First-principles data

Mo1 Nb1 Si6 Ta1 [P2] by rev-vdW-DF2 => electronic DOS in a window of about ±0.2 eV centered on the Fermi energy 0.300 states/eV per atom
SrIrNi [Imma] by SCAN => electronic DOS in a window of about ±0.2 eV centered on the Fermi energy 0.680 states/eV per atom
Hf1 Ni1 Pt1 Zn1 [F-43m], +2% biaxial strain in the (111) plane by r²SCAN => minimum optical phonon frequency ω_min at the Γ point (imaginary modes negative) 90.09 cm-1
La2 Sc1 [C2/c] by PBEsol (remark: doubtful) => electrical resistivity at 300 K 202.5 μΩ-cm
Pb2 Se1 Sn1 Te2 [Imm2] by PET-OMat-S (machine-learned potential) => minimum optical phonon frequency ω_min at the Γ point (imaginary modes negative) -28.95 cm-1
Ag1 F2 Na1 [R-3m] by r²SCAN => E_form -2.03 eV/atom
CaFe2O4-type strontium indate, -1.6% biaxial strain in the (001) plane by r²SCAN => unit cell dimension a 9.693 angstrom, cell parameter along the b axis 3.224 angstrom, c-axis lattice parameter 11.68 angstrom, theoretical density 6.938 g/cm3, average nearest-neighbour interatomic distance 2.220 angstrom, minimum first-shell coordination distance d_min of Sr 2.526 angstrom [observed: SrIn2O4 (Pnma): a = 9.809, b = 3.265, c = 11.449 Å (diffraction, on the paper's own axes)]
Ag2 Ba1 O4 Sn1 [I222] by r²SCAN => minimum optical phonon frequency ω_min at the Γ point (imaginary modes negative) 72.87 cm-1
ScGe2SbS5 [Cm] by optPBE-vdW => volume 23.5 Å³/atom
As1 Lu1 O1 Zn1 [R-3m] by MACE-MPA-0 (machine-learned potential) => volume 17.1 Å³/atom
C1 Ge4 Si3 [Pm], -3.6% biaxial strain in the (100) plane by GFN1-xTB (tight binding) (remark: doubtful: it relaxed to a cell whose proportions differ from the given one's by over 8%) => minimum optical phonon frequency ω_min at the Γ point (imaginary modes negative) 59.57 cm-1
Ba1 Ge2 La1 Si2 [P-3m1], on the lattice of BaLaAl2Ge2 by r2SCAN+D3(BJ) => electronic DOS in a window of about ±0.2 eV centered on the Fermi energy 0.503 states/eV per atom
Ir1 O4 Tl4 [C2/m] by MACE-MPA-0 (machine-learned potential) (remark: doubtful: it relaxed to a cell whose proportions differ from the given one's by over 8%) => E_form -0.73 eV/atom
Au1 Pt2 Zn3 [P4/mmm], at 4.5 GPa by MACE-MPA-0 (machine-learned potential) => volume 14.6 Å³/atom
Ag1 Ba1 P1 [P63/mmc] by HSE06 => calculated Eg 0.77 eV
Ca2 Si1 Te4 [I-42m] by PBEsol => calculated Eg 1.16 eV